Task: estimate the evGW0@r2SCAN result for cubic Rb₂NaAlCl₆ (Fm-3m).
Answer: calculated bandgap 7.74 eV

Task: estimate the HSE06 result for AgTeO (P1) (-1% biaxial strain in the (001) plane).
Answer: calculated bandgap 1.22 eV

Q: What does HSE06 give for orthorhombic Hf₂MoN₃ (Immm)?
A: The calculated bandgap is 0.00 eV.

Task: estimate the r2SCAN+rVV10 result for rhombohedral Na₂NiO₂ (R-3m).
Answer: calculated bandgap 0.00 eV

Q: What does HSE06 give for tetragonal NaAgZnSiTe₄ (I-4)?
A: The calculated bandgap is 2.12 eV.

Task: estimate the DD-RSH-CAM+SOC result for rhombohedral Y₂Sc₃AgSe₈ (R3m).
Answer: calculated bandgap 2.57 eV

Q: What does HSE06 give for anti-Ruddlesden-Popper Ca₄Sb₂O (I4/mmm) (on the lattice of Ca4Bi2O)?
A: The calculated bandgap is 1.63 eV.

Task: estimate the HSE06 result for tetragonal LaTaO₄ (I4₁/a) (+3.6% biaxial strain in the (001) plane, other dimensions held).
Answer: calculated bandgap 6.30 eV

Q: What does HSE06 give for tetragonal ordered Hf₂.₅Ti₀.₅Sn (I4/mmm)?
A: The calculated bandgap is 0.00 eV.

Task: estimate the HSEsol result for tetragonal VTaRh₆ (P4/mmm).
Answer: calculated bandgap 0.00 eV

Q: What does PBEsol give for tetragonal ordered Li₃Sb₀.₅As₀.₅ (P4/nmm) (2 + 2 superlattice)?
A: The calculated bandgap is 0.89 eV.

Task: estimate the HSE06 result for α-GeTe (R3m) (+1.8% shear strain between [11-20] and [1-100]).
Answer: calculated bandgap 0.60 eV
In experiments on unstrained GeTe (distorted rock salt, R3m), the band gap is 0.6 eV.

Task: estimate the DD-r2SCANH result for orthorhombic CdSiAsP (I2₁2₁2₁).
Answer: calculated bandgap 1.94 eV

Task: estimate the TASK result for tetradymite Bi₂Te₂S (+2.25% shear strain between [1-100] and [0001]).
Answer: calculated bandgap 1.07 eV
In experiments on unstrained Bi2Te2S (R-3m), the band gap is 0.22 eV (polycrystal, from the Seebeck coefficient against temperature).

Q: What does r2SCAN+SOC give for orthorhombic TlPSSe₂ (Immm)?
A: The calculated bandgap is 1.38 eV.

Q: What does PBEsol give for trigonal TiSi₃C₄ (P3m1) (+0.8% uniaxial strain along [1-100])?
A: The calculated bandgap is 0.98 eV.

Q: What does r2SCAN+D3(BJ) give for Li3NbO4 (I-42m)?
A: The calculated bandgap is 5.84 eV.

Q: What does PBEsol0 give for Ga7P6As (R3m)?
A: The calculated bandgap is 2.58 eV.

Q: What does HSE06 give for tetragonal Mo₄CoP (I422) (on the lattice of Ta4CoP)?
A: The calculated bandgap is 0.00 eV.

Task: estimate the HSE12s result for B3 ZnO.
Answer: calculated bandgap 2.81 eV
When ZnO (F-43m) is measured, the band gap is 3.27 eV (zinc blende).

Task: estimate the HSE06 result for Al3BN2As2 (Cm).
Answer: calculated bandgap 0.52 eV

Q: What does HSE06 give for trigonal Ta₃TiV₂C₆ (P3m1)?
A: The calculated bandgap is 0.00 eV.

Task: estimate the HSE06 result for YSc3Ag4 (P4/mmm).
Answer: calculated bandgap 0.00 eV

Q: What does WC give for monoclinic Mg₄Pt₃AuGa₂ (C2) (+3% biaxial strain in the (001) plane, other dimensions held)?
A: The calculated bandgap is 0.00 eV.